Simulation summary

Within DFT (r2SCAN), tetragonal NbIr2Cu (I4/mmm, no. 139) is found to have an intrinsic resistivity at 300 K of 13 uOhm cm. Within hybrid DFT (HSE06), orthorhombic Y2Mn2CoNiGe4 (C222, no. 21) (remark: doubtful: the cell isn't fully relaxed) is found to have a heat of formation of -0.6 eV per atom. In experiments on AgAlS2 (I-42d), the band gap is 3.13 eV (single crystal, room-temperature gap). AgAlS2 (P63/mmc) was studied in evGW@r2SCAN, where its calculated Eg equals 3.1 eV. Within BLYP, orthorhombic Ta5V (Cmmm, no. 65) is found to have a near-Fermi-level density of states (DOS, window half-width ≈ 0.2 eV) of 1.477 states/eV per atom. tetragonal NbTiPd2Cu2Al2 (P-4m2, no. 115) was studied in SCAN, where its heat of formation equals -0.6 eV per atom. orthorhombic WMoO4 (Imm2, no. 44) was studied in DFT (PBEsol) (remark: without LO-TO splitting), where its top zone-centre optical mode equals 804 cm^-1. NaIrF6 (R-3) (-1.5% uniaxial strain along [1-100]) was studied in hybrid DFT (HSE06), where its max. atomic spin moment ms equals 1.400 μ_B. YGa2AlAs4 (I-42m) was studied in hybrid DFT (HSE06), where its calculated Eg equals 1.5 eV. 2H-Au was studied in hybrid DFT (HSE06), where its near-Fermi-level density of states (DOS, window half-width ≈ 0.4 eV) equals 0.282 states/eV per atom. Within BLYP, tetragonal WGe2 (I4/mmm, no. 139) (remark: without LO-TO splitting) is found to have a top zone-centre optical mode of 242 cm^-1. Within DFT (PBEsol), tetragonal InLa2Zn3Al4 (P-4m2, no. 115) is found to have an intrinsic resistivity at 300 K of 19 uOhm cm. CsNbS3 (Amm2) was studied in DFT (r2SCAN) (remark: doubtful: it relaxed to a cell whose proportions differ from the given one's by over 8%), where its heat of formation equals -1.3 eV per atom.